Simulation summary

Calculations on InAl2 (I4/mmm) with PBEsol yield a volume of 19.4 Å³/atom.

Calculations on cubic W2MnSi (Fm-3m) with PBEsol (remark: not the ground state) yield a volume of 13.6 Å³/atom.

With PBEsol, we obtain for tetragonal ZrAgZnC2 (I-4m2) (at 6 gigapascals) a volume of 17.5 Å³/atom.

Measurements on unstrained CrPb2O5 (C2/m) find a volume of 15.86 Å³/atom (diffraction). With PET-MAD-S 1.6 (machine-learned potential), we obtain for phoenicochroite (CrPb2O5) (ε_[100] = +1.6%, uniaxial) a volume of 16.4 Å³/atom.

With LDA, we obtain for orthorhombic TiFe3Ge8 (C222) a volume of 14.1 Å³/atom.

Calculations on monoclinic YInAlN3 (C2/m) with MACE-MPA-0 (machine-learned potential) yield a volume of 12.4 Å³/atom.

Calculations on rhombohedral CoAl (R-3m) (atomic ordering with R-3m symmetry) with PBE yield a volume of 12.4 Å³/atom.

Calculations on tetragonal Pb2AlTaO6 (P4/mmm) with r2SCAN yield a volume of 12.2 Å³/atom.